DFT-LDA predicts that trigonal SnAuSb (P3m1) (at 1.5 GPa) has an atomic volume of 23.2 Å³ per atom.
rSCAN gives orthorhombic SnZrO4 (Cmmm) a theoretical energy gap of 2.81 eV.
MACE-MPA-0 (machine-learned potential) predicts that A15 Fe (+1.2% biaxial strain in the (001) plane) has an energy difference ΔE with respect to the unstrained lattice of 3.313 meV per atom and an average in-plane stress (σxx + σyy)/2 (tensile > 0) of 3.768 GPa.
PET-OMat-S (machine-learned potential) predicts that trigonal Zn3Ba2 (P-3m1) (remark: without LO-TO splitting) has a highest-frequency Γ mode without LO–TO splitting of 183 cm^-1.
GGA-PBEsol gives trigonal Cu3Mg2Sb (P-3m1) a DOS within ~0.2 eV of EF of 0.301 states/eV per atom, an elastic stiffness constant C11 of 114.7 GPa, an elastic stiffness constant C12 of 71.23 GPa, an elastic stiffness constant C13 of 61.39 GPa, an elastic stiffness constant C33 of 111.2 GPa and an elastic stiffness constant C44 of 1.79 GPa.
GGA-PBEsol predicts that monoclinic Sn2HfGeO8 (C2/m) has a harmonic average of the effective mass of holes over crystal directions of 1.594 mₑ, an arithmetic mean of the Voigt and Reuss shear moduli of 98.91 GPa, a polycrystalline Young's modulus (Hill) of 255.8 GPa, a Poisson's ratio (Voigt–Reuss–Hill average) of 0.293 and a speed of sound (longitudinal, polycrystalline) of 6.753 km/s.
GGA-PBEsol predicts that rock-salt MgS (remark: without LO-TO splitting) has a highest-frequency Γ mode without LO–TO splitting of 244 cm^-1. Experiment gives MgS (Fm-3m) a highest zone-centre phonon of 240 cm⁻¹ (infrared spectroscopy).
r2SCAN+D4 gives MgZnS2 (Pna21) (+1% biaxial strain in the (001) plane) an atomic volume of 21.2 Å³ per atom.
GGA-PBEsol gives Mg2SiGeAs4 (I-4) an atomic volume of 23.9 Å³ per atom.
GGA-PBEsol predicts that monoclinic PtBaO3 (C2/m) has an atomic volume of 15.1 Å³ per atom.
optB88-vdW predicts that orthorhombic Cu2AgPt (Cmmm) has an atomic volume of 14.5 Å³ per atom.
SevenNet-l3i5 (machine-learned potential) predicts that rhombohedral MnCaF6 (R-3) (-3% uniaxial strain along [0001]) has an energy difference ΔE with respect to the unstrained lattice of 1.201 meV per atom and a σ_uniaxial (tensile > 0) of -0.747 GPa.
r²SCAN gives LiAg4F5 (I4/m) (remark: without LO-TO splitting) a highest-frequency Γ mode without LO–TO splitting of 374 cm^-1.
r2SCAN+rVV10 predicts that CaPb2I6 (C2/m) has an electron effective mass of 0.44 mₑ.
GGA-PBEsol gives LiAgGa2S4 (I-4) an electron effective mass of 0.22 mₑ.
rVV10 predicts that orthorhombic MoWSSe3 (Pmn21) has a min. optical phonon freq. at Γ (imag. as negative) of 22.54 cm^-1.